Computed values

[PET-OMat-S (machine-learned potential)] B82 Ni₂In: volume = 14.0 Å³ per atom; vs measured: volume = 12.97 Å³/atom (diffraction)